Calculated properties

Br₂Cs₅F₂H (C2/m) by DFT-r2SCAN (remark: doubtful: the cell and its end members may not have kept one structure) → ΔE_mix vs. C2/m Cs₅HF₄ and C2/m Cs₅HBr₄ 40.81 meV per atom
KSbTe₂ (R3̄m) by rSCAN → mean atomic volume 35.8 Å³ per atom
MoPt2Al (P4/mmm) by DFT (LDA) → average DOS within approximately ±0.2 eV of the Fermi level 0.738 states/eV per atom, mean Fermi speed 4.258 10⁵ m/s
Cu₂MgSc (Fm3̄m), +1% isotropic strain within the (111) plane by DFT-PBEsol → softest optical mode frequency at q = 0 (negative if unstable) 91.87 cm⁻¹
CN₅V₂W₄ (P3m1), with the lattice vectors of Nb₄V₂CN₅ by DFT-r2SCAN → mean distance to the closest neighbouring atom 2.157 Å, ⟨d⟩ from the W site to its 6 NNs 2.174 Å
Hf₂N₄TiZr (P3m1) by PBEsol+DMFT → largest lasting magnetic moment of any d shell in the paramagnetic regime 0.053 μ_B, largest instantaneous d-electron local moment 1.397 μ_B, QP mass enhancement 1.052
Al₈LaMg₃ (P3m1) by DFT-HSE06 (remark: doubtful: it includes the strain energy of another functional's geometry) → formation enthalpy -0.16 eV atom⁻¹
CuSr₂ (I4/mmm) by DFT-HSE06 → theoretical Eg 0.00 eV
CdMg₄O₆Zn (P3̄m1), uniaxial strain ε = -2.4% along [0001] by DFT-PBEsol → softest optical mode frequency at q = 0 (negative if unstable) 78.08 cm⁻¹, mean κ_lat (T = 300 K) 9.488 W m-1 K-1, lattice thermal conductivity κ⊥ (normal to c) at room temperature 10.86 W m-1 K-1, average lattice thermal conductivity of the isotopically pure crystal at room temperature 9.765 W m-1 K-1
Ba₂FN (R3̄m), +2.4% isotropic strain within the (0001) plane by r2SCAN+D4 → energy difference ΔE with respect to the unstrained lattice 7.564 meV per atom, mean in-plane stress σ∥ (positive = tensile) 2.183 GPa
MoTe₆TiZr (R3) by BEEF-vdW (remark: doubtful: the cell and its end members may not have kept one structure) → ΔE_mix vs. R3̄ Mo₂TiTe₆ and R3̄ Zr₂TiTe₆ 20.14 meV per atom
Hf2ZrTiO8 (Imm2) by DFT-PBEsol (remark: without LO-TO splitting) → highest phonon wavenumber at q = 0 (without LO–TO splitting) 790 cm⁻¹
IrLiNb (P6̄2m) by DFT-PBEsol → formation enthalpy -0.19 eV atom⁻¹
Al₃Hf₂Zr (Cmmm) by DFT-HSE06 → average DOS within approximately ±0.2 eV of the Fermi level 0.528 states/eV per atom, GH 68.07 GPa, VRH-averaged elastic modulus E 170.1 GPa, isotropic Poisson ratio (VRH) 0.250, aggregate compressional wave velocity VP 5.131 km s⁻¹, polycrystalline transverse sound velocity 2.964 km s⁻¹
Ga₂In₅Sb₇ (I4̄m2) by DFT-r2SCAN → formation enthalpy -0.23 eV atom⁻¹
zinc-blende cadmium sulfide by Stillinger-Weber (force field) → aggregate compressional wave velocity VP 4.913 km s⁻¹, polycrystalline transverse sound velocity 2.937 km s⁻¹, Debye characteristic temperature from elastic data 331.6 K [measured: CdS (hexagonal, P63mc): Debye temperature 215 K; CdS (wurtzite, P63mc): longitudinal speed of sound 4.24 km/s, transverse speed of sound 1.84 km/s]
C40 tantalum disilicide (P6₄22) by HISS+SOC → mean atomic volume 14.2 Å³ per atom [measured: volume 14.47 Å³/atom (diffraction)]
Ge₄Si₃Ti (Pm) by DFT-r2SCAN → mean atomic volume 20.2 Å³ per atom
AlAs₂B₅P₄ (P3m1) by DFT-HSE06 (remark: doubtful: it includes the strain energy of another functional's geometry) → formation enthalpy -0.16 eV atom⁻¹
MoNb₄Ta (Cmmm), uniaxial strain ε = -2% along [100] by DFT-PBEsol → average DOS within approximately ±0.2 eV of the Fermi level 1.161 states/eV per atom, energy difference ΔE with respect to the unstrained lattice 3.859 meV per atom, uniaxial stress (+ tensile, − compressive) -3.515 GPa
ordered Zr₀.₅Ti₁.₅Ta (P4/mmm) by revTPSS → theoretical Eg 0.00 eV
AsCa₂Sb₂ (Immm) by MACE-MPA-0 (machine-learned potential) → mean atomic volume 27.3 Å³ per atom
AgAlAu₂ (P4/mmm) by HSE12s → theoretical Eg 0.00 eV
MgAg2Cu (I4/mmm), +2.4% biaxial strain in the (110) plane by DFT (LDA) (remark: doubtful) → energy difference ΔE with respect to the unstrained lattice 9.010 meV per atom